First-principles data

Crystal, Space group, Case, Theory, Remark, Result, lab value
tetragonal silicon disulfide, "I4̄2d, No. 122", -, r2SCANh, -, computed VBM–CBM gap 4.17 eV, -
marcasite-type iron diselenide, "Pnnm, No. 58", at 2 GPa, r²SCAN, -, B_0 135 GPa, "FeSe2 (marcasite type (ferroselite), Pnnm): bulk modulus = 121.6 GPa (single crystal, 298 K, second-order Birch-Murnaghan fit to 46 GPa, X-ray diffraction under pressure)"
YZnPO, "R3̄m, No. 166", +4.5% shear strain between [1-100] and [11-20], PET-MAD-S 1.6+D3(BJ) (machine-learned potential), -, elastic strain energy 5.897 meV atom⁻¹; shear stress 2.626 GPa, -
Zr6InSi, Pm-3, -, SevenNet-l3i5 (machine-learned potential), -, G_VRH 37.71 GPa; polycrystalline Young's modulus (Hill) 101.2 GPa; c11 181.2 GPa; c12 69.76 GPa; c44 28.90 GPa; polycrystalline Poisson's ratio ν (Hill average) 0.342, -
NbB3, R-3m, -, r²SCAN, -, ΔH_f -0.43 eV per atom, -
strontium hexafluorogermanate, "Fm3̄m, No. 225", -, GGA-PBEsol, -, B_0 55 GPa, -
SnPtS₂TeSe, "C2/m, No. 12", "+2.4% uniaxial strain along [010], other dimensions held", N12-SX, -, computed VBM–CBM gap 1.16 eV, -
HBr phase III, Cmc21, at 1 GPa, vdW-DF-cx, -, average volume per atom 19.2 Å³/atom, HBr (Cmc21) at ambient pressure: volume = 23.36 Å³/atom (diffraction)
BeInAlSe₄, "I4̄, No. 82", -, BEEF-vdW, -, B_0 40 GPa, -
Ca₂OsO₆, "P3̄, No. 147", -, DFT-LDA, -, average volume per atom 11.1 Å³/atom, -
Al₄SiC₄, "P6₃mc, No. 186", +0.75% biaxial strain in the (0001) plane, HSE, -, a-axis length 3.295 angstrom; lattice constant c 21.62 angstrom; crystallographic density D_x 3.006 g/cm³; mean NN distance 1.939 angstrom; minimum first-shell distance around C 1.858 angstrom; distance from carbon to the furthest atom in its first coordination sphere 2.155 angstrom, "unstrained Al4SiC4 (hexagonal, P63mc): density = 3.03 g/cm³; unstrained Al4SiC4 (hexagonal, P63mc): a = 3.281, c = 21.67 Å (XRD)"
Ta₃InC, "Cmcm, No. 63", -, PET-OMAD-S (machine-learned potential), -, min. optical phonon freq. at Γ (imag. as negative) 72.85 1/cm, -
Ag₄Zn₂Si₂Se₅S₃, "P1, No. 1", -, r²SCAN, -, average volume per atom 22.9 Å³/atom, -
Nb₂WAlC₂, "P6₃mc, No. 186", -, GGA-PBEsol, -, c33 383.8 GPa; c44 163.6 GPa; polycrystalline Poisson's ratio ν (Hill average) 0.242; polycrystalline longitudinal sound velocity 6.864 km/s; S-wave velocity of the polycrystalline material 4.004 km/s; Debye temperature derived from elastic moduli 565.0 K, -
Li₂LaInO₄, "I4̄2m, No. 121", -, GAM, -, min. optical phonon freq. at Γ (imag. as negative) 129.2 1/cm; direction-averaged optical dielectric constant 4.137; direction-averaged n(0) 2.034; extraordinary minus ordinary refractive index -0.020, -
GaAl₄P₄Bi, "R3m, No. 160", -, GGA-PBEsol, -, c33 139.6 GPa; c44 26.07 GPa; polycrystalline Poisson's ratio ν (Hill average) 0.307; polycrystalline longitudinal sound velocity 5.496 km/s; S-wave velocity of the polycrystalline material 2.900 km/s; Debye temperature derived from elastic moduli 343.3 K, -
Ga3AlP2N2, Cmm2, -, PET-OMAD-S (machine-learned potential), -, B_0 117 GPa, -
TiW₂Pt, "Ama2, No. 40", -, HSE, -, average volume per atom 15.6 Å³/atom, -
Pt₃Rh, "Pm3̄m, No. 221", -, BEEF-vdW, -, ΔH_f 0.00 eV per atom, -
V₃S₅Se, "P3m1, No. 156", -, r2SCAN+rVV10, -, net magnetic moment μ 0.32 μB per atom, -
W₂AgRh, "Pmm2, No. 25", -, PET-OMat-S (machine-learned potential), -, ΔH_f 0.30 eV per atom, -
Ni2Cl5F3, Cm, -, HSE, not the ground state; doubtful, electron band mass 0.36 m_e, -
InGaAlBSb4, P222, -, r²SCAN, -, crystallographic density D_x 5.355 g/cm³; mean NN distance 2.497 angstrom; a-axis length 5.986 angstrom; b 6.039 angstrom; lattice constant c 6.085 angstrom; mean separation ⟨d⟩ between gallium and its 4 closest neighbors 2.669 angstrom, -
Ga₅AlAs₄Sb₂, "P3m1, No. 156", -, r²SCAN, -, average volume per atom 24.8 Å³/atom, -